Calculations on an ultrathin sheet of Sb2S3 with PET-OMat-S (machine-learned potential) yield a lowest zone-center optical phonon frequency (negative if imaginary) of 46.17 1/cm.
Calculations on Ga2In3BN6 (Amm2) with DFT (PBEsol) yield a calculated band gap of 0.0 eV.
With PBE+D3(BJ), we obtain for Ga4TeSe3 (P3m1) (+0.75% shear strain between [1-100] and [0001]) an average nearest-neighbor distance ⟨d_NN⟩ of 2.492 Å, a shortest bond length from Te to its first coordination sphere of 2.620 Å and a distance from tellurium to the furthest atom in its first coordination sphere of 2.622 Å.
With WC, we obtain for orthorhombic YSc2InN4 (yttrium scandium indium nitride) (Pmm2) (ε_biax = +1% in the (001) plane) a CBM effective mass of 0.26 m_0.
Calculations on Cd3Zn3S5Se (Cm) with DFT-LDA yield a CBM effective mass of 0.12 m_0.
Calculations on KNaGeF6 (F-43m) (-1.5% biaxial strain in the (001) plane) with DFT (PBE) yield a calculated band gap of 5.7 eV.
Calculations on WMoS3Se (P3m1) (at 2 GPa) with PBE+D3(BJ) yield a cell parameter a of 3.163 Å, a lattice parameter c of 12.01 Å, a density of 7.263 g/cm³, an average nearest-neighbor distance ⟨d_NN⟩ of 2.418 Å, a shortest bond length from Mo to its first coordination sphere of 2.390 Å and a distance from molybdenum to the furthest atom in its first coordination sphere of 2.512 Å.
With PET-OMAD-S (machine-learned potential), we obtain for wurtzite InAs (P63mc) (+1.5% biaxial strain in the (0001) plane) (remark: without LO-TO splitting) an ω_max(Γ) of 202 1/cm. As measured, InAs (P63mc) has a highest zone-centre phonon of 217.2 cm⁻¹ (nanostructure, 78 K, Raman scattering).
Calculations on L12 Pt3Ti (with the lattice vectors of VPt3) with MACE-MPA-0 (machine-learned potential) yield a G_VRH of 120.4 GPa, a polycrystalline Young's modulus (Hill) of 314.7 GPa, a C11 of 398.6 GPa, a C12 of 207.9 GPa, a C44 of 140.8 GPa and a ν_VRH of 0.307.
Calculations on CdI2-type MgBr2 (ε_biax = +1% in the (0001) plane) with GW (G0W0@PBE) yield a calculated lowest direct bandgap of 6.259 eV. In experiments on unstrained MgBr2 (P-3m1), the band gap is 8.2 eV.
With DFT (PBEsol), we obtain for orthorhombic MnCoNi2 intermetallic (Pmmm) a formation energy of 0.0 eV per atom.
Calculations on an ultrathin sheet of HfSe2 (hafnium selenide) with DFT (PBEsol) yield a CBM effective mass of 0.30 m_0.
Calculations on cubic perovskite SnPbO3 (Pm-3m) (external pressure of 3 GPa) with MS2 (remark: doubtful) yield a m_h* (harmonic average over directions) of 1.422 m_0.
With GW (G0W0@PBE), we obtain for hexagonal LiCaP (lithium calcium phosphide) (P-62m) (ε_biax = -1% in the (0001) plane) a calculated lowest direct bandgap of 2.494 eV.
With r²SCAN+rVV10, we obtain for Pd4Co2Si3 (Amm2) a total magnetic moment per atom of 0.2 Bohr magnetons per atom.
Calculations on cubic PdCuNiSn intermetallic (F-43m) (external pressure of 7.5 GPa) with DFT (PBE) yield an electronic density of states near the Fermi level (within about 0.2 eV) of 0.490 states/eV per atom and a mean Fermi speed of 7.159 10⁵ m/s.
With PET-OMat-S (machine-learned potential), we obtain for rhombohedral NbBSi2 (R3m) (remark: doubtful: it relaxed to a cell whose proportions differ from the given one's by over 8%; without LO-TO splitting) an ω_max(Γ) of 575 1/cm.
Calculations on WMo2 (Fmmm) (-1.5% biaxial strain in the (001) plane) with DFT (PBE) yield an electronic density of states near the Fermi level (within about 0.2 eV) of 0.545 states/eV per atom, a mean Fermi speed of 7.733 10⁵ m/s, a strain-induced change in total energy of 11.00 meV/atom and an average of the two in-plane principal stresses (tension taken as positive) of -7.467 GPa.
Calculations on RhCo4 (R-3m) with DFT (PBEsol) yield a total magnetic moment per atom of 1.4 Bohr magnetons per atom.
Calculations on Pb2TiSnO6 (R3m) (on the lattice of Pb2ZrSnO6) with DFT (r2SCAN) yield a calculated lowest direct bandgap of 2.586 eV.
Calculations on RuCoSi4 (P4/mmm) (at 4 GPa) with DFT (PBE) yield an electronic density of states near the Fermi level (within about 0.2 eV) of 0.413 states/eV per atom.
With DFT (r2SCAN), we obtain for tetragonal Pb2ZrNbO6 (lead zirconium niobium oxide) (P4/mmm) (external pressure of 12 GPa) an electronic density of states near the Fermi level (within about 0.2 eV) of 0.412 states/eV per atom.
With DFT (PBEsol), we obtain for ThCr2Si2-type BaPd2As2 (I4/mmm) (+1.2% biaxial strain in the (001) plane) (remark: doubtful) a distance from arsenic to the furthest atom in its first coordination sphere of 2.704 Å.
Calculations on rhombohedral Al2O3 (aluminum oxide) (R-3) with hybrid DFT (HSE06) yield a calculated band gap of 7.8 eV. In experiments on Al2O3 (phase not stated), the band gap is 9.0 eV.